Computed values

Compound, Symmetry, Case, Functional, Remark, Result, experimental value
graphite (C), P63/mmc, "Ge_{C} (site 1 of 2), 1-in-36 replacement", PET-OMat-S (machine-learned potential), doubtful: it includes the strain energy of another functional's geometry, substitution energy 6.0 eV, -
ordered GaTe0.5Se0.5, P63mc, "neutral Vac_{Se}, 32 atoms per supercell", PBE+D3(BJ), -, calculated gap between the highest occupied and lowest unoccupied levels 0.134 eV, -
SrB6 (110), Pm-3m, 14.8 Å thin film, GGA-PBEsol, -, work function 4.9 eV, SrB6 (Pm-3m): work function = 2.67 eV (thermionic emission)
TiSiO4, P-6m2, "neutral Si vacancy, 36-atom cell, from the pure elements", MACE-MPA-0 (machine-learned potential), -, E_form 15.7 eV, -
ordered W0.5Mo0.5Te2, -, free-standing 2D crystal, GGA-PBEsol, -, calculated energy gap 0.0 eV, -
ordered BiSBr0.25Cl0.75, Pm, -, PET-MAD-S 1.6+D3(BJ) (machine-learned potential), -, incompressibility 25 GPa, -
thortveitite-type Y2Si2O7, -, -, HSE06+D3(BJ)-ATM, -, calculated maximum bandgap in the neighbourhood of the Fermi energy 6.523 eV; calculated gap between the highest occupied and lowest unoccupied levels 6.523 eV, -
TiPtSe4, P-3m1, "neutral Vac_{Pt}, 24 atoms per supercell", SCAN, -, DOS within ~0.4 eV of EF 0.388 states/eV per atom, -
GaS, R-3m, "sheet, 3 layers", HSE06@PBE, -, calculated energy gap 2.7 eV, "GaS (3-layer polytype, R-3m): band gap = 2.55 eV (film, room-temperature photoluminescence)"
NiPt (11-20), P-6m2, 8.0 Å thin film, AM05, -, work function 4.7 eV, -
LuB2C2, P4/mbm, -, PET-MAD-S 1.6 (machine-learned potential), -, atomic volume 10 Å^3/atom, volume = 9.76 Å³/atom (diffraction)
ordered Ga0.6Al0.4N, I-4m2, -, GGA-PBE, -, cell length a 3.178 Å; lattice constant c 22.40 Å, -
Sr3CrN3, P63/m, "Cu substituting for Cr, 1 in 4", r²SCAN, -, substitution energy 2.7 eV, -
ordered ScAl0.5Ga0.5O3, R3, -, GGA-PBE, -, atomic volume 11 Å^3/atom, -
WMo3S8, Cm, "sheet, 2 layers", r2SCAN+rVV10, -, electron band mass 0.42 m_e, -
Sr2HfTiO6, I4/m, "(100) surface, 11.2 Å film", GGA-PBE, -, E_vac − E_CBM 3.1 eV, -